Simulation summary

| Crystal | Space group | Theory | Result | measured |
|---|---|---|---|---|
| Ho2Ni2In intermetallic | P4/mbm | DFT (r2SCAN) | average Bader volume of Ho 16.4 Å^3; average Bader volume of Ni 18.9 Å^3; average Bader volume of In 25.9 Å^3 | - |
| Na2MnCl4 (sodium manganese chloride) | Pbam | hybrid DFT (HSE06) | calculated minimum direct band gap 5.22 eV | - |
| IrPdB | Fdd2 | DFT (r2SCAN) | resistivity × MFP, worst axis 25.5 ×10⁻¹⁶ Ω m² | - |
| Cs2RuCl6 | Fm-3m | r2SCAN+rVV10 | n(Cs 5p) per atom summed over filled states 6.0; occupied Cs 5p band centre relative to the VBM -6.86 eV; n(Ru 4d) per atom summed over filled states 6.2; occupied Ru 4d band centre relative to the VBM -3.43 eV; n(Cl 3p) per atom summed over filled states 5.5; occupied Cl 3p band centre relative to the VBM -2.60 eV | - |
| BaYS2F | P4/mmm | r2SCAN+rVV10 | average Bader charge of Ba 1.55 e; average Bader charge of Y 2.14 e; average Bader charge of S -1.42 e; average Bader charge of F -0.84 e | - |
| CuO (copper oxide) | C2/m | r2SCAN+U | largest magnetic moment from the spin density integrated over an atomic sphere 0.66 Bohr magnetons | CuO (phase not stated): ordered moment = 0.68 μB (for Cu, very low temperature) |
| Ca2VN3 (calcium vanadium nitride) | C2/c | DFT (r2SCAN) | formation enthalpy -1.41 eV atom⁻¹ | - |
| SrPdPt3B (strontium palladium platinum boride) | P6/mmm | DFT (r2SCAN) | shortest Pt–B bond length 2.19 Å; shortest Pd–Pt bond length 2.79 Å; shortest Sr–Pt bond length 3.15 Å; shortest Sr–Pd bond length 3.19 Å | - |
| Sc3Zr2N4 | C2/m | DFT (r2SCAN) | average Bader charge of Sc 1.73 e; average Bader charge of Zr 1.32 e; average Bader charge of N -1.95 e | - |
| IrPt3Ge4 (iridium platinum germanide) | Pm | DFT (r2SCAN) | resistivity × MFP, worst axis 29.8 ×10⁻¹⁶ Ω m² | - |
| CaRh4Si2 (calcium rhodium silicide) | P42/mnm | DFT (r2SCAN) | mean imaginary part of the interband dielectric function from 800 to 2500 nm 37 | - |
| ScAlB3 (scandium aluminum boride) | Cmcm | DFT (r2SCAN) | n(Sc 3d) per atom summed over filled states 1.9; centre of gravity of the occupied Sc 3d states with respect to the Fermi energy -3.06 eV; n(Al 3p) per atom summed over filled states 1.7; centre of gravity of the occupied Al 3p states with respect to the Fermi energy -6.20 eV; n(B 2p) per atom summed over filled states 2.6; centre of gravity of the occupied B 2p states with respect to the Fermi energy -4.47 eV | - |
| Ag3PO4 | Pmn21 | DFT (r2SCAN) | rigidity modulus 8.9 GPa; Young's modulus 25.7 GPa; Poisson coefficient 0.44; crystal density 6.18 g/cm3; bulk modulus under hydrostatic loading 72.3 GPa; universal anisotropy factor A_U 5.1 | Ag3PO4 (P-43n): density = 6.37 g/cm³ |
| NiPt4Cu3 intermetallic | I4/mmm | DFT (r2SCAN) | elastic constant C11 300 GPa; elastic constant C12 187 GPa; elastic constant C13 192 GPa; elastic constant C33 245 GPa; elastic constant C44 102 GPa; elastic constant C66 97.8 GPa | - |
| Pt2TaGa | P4/mmm | DFT (r2SCAN) | Pt 5d partial density of states at the Fermi level per eV per Pt atom 0.60; Ta 5d partial density of states at the Fermi level per eV per Ta atom 1.06; Ga 4s partial density of states at the Fermi level per eV per Ga atom 0.12; Ga 4p partial density of states at the Fermi level per eV per Ga atom 0.36 | - |
| LiSrSbS3 | P21/c | DFT (r2SCAN) | atomic volume 24.7 A^3/atom | volume = 24.18 Å³/atom (296 K, diffraction) |
| Y6Cu2Au intermetallic | Immm | DFT (r2SCAN) | interband ε_2 at 0.5 eV 77; interband ε_2 at 0.75 eV 44; interband ε_2 at 1 eV 34; interband ε_2 at 1.25 eV 30; interband ε_2 at 1.5 eV 27; interband ε_2 at 2 eV 16 | - |
| Ti4Pd2In5 intermetallic | P2/m | DFT (r2SCAN) | average Bader charge of Ti 1.20 e; average Bader charge of Pd -1.29 e; average Bader charge of In -0.45 e | - |
| CaY3Ti4O12 (calcium yttrium titanium oxide) | P1 | r2SCAN+U | bulk elastic modulus 182 GPa | - |
| Ti6MnAs2 (titanium manganese arsenide) | P-62m | DFT (r2SCAN) | elastic constant C11 249 GPa; elastic constant C12 102 GPa; elastic constant C13 86.4 GPa; elastic constant C33 161 GPa; elastic constant C44 95.2 GPa | - |
| Na3AlSb2 (sodium aluminum antimonide) | Ibam | r2SCAN+rVV10 | average electron effective mass 0.55 m_e | - |
| La8Ga2Si (lanthanum gallium silicide) | C2/m | DFT (r2SCAN) | formation enthalpy -0.39 eV atom⁻¹ | - |
| Sr2TiO4 (strontium titanium oxide) | P21/c | hybrid DFT (HSE06) | calculated minimum direct band gap 5.91 eV; calculated band gap with SOC 5.86 eV | Sr2TiO4 (I4/mmm): band gap = 3.25 eV (powder, photoelectrochemical photocurrent spectrum) |
| NbI2Br2Cl | P-1 | r2SCAN+rVV10 | main component V_zz of the EFG tensor at Nb -9.53 ×10²¹ V/m²; EFG asymmetry (Nb) 0.46; unsigned quadrupole coupling constant (QCC) of Nb 73.8 MHz; max. NQR freq. (Nb) 12.1 MHz; main component V_zz of the EFG tensor at Cl 6.76 ×10²¹ V/m²; EFG asymmetry (Cl) 0.06 | - |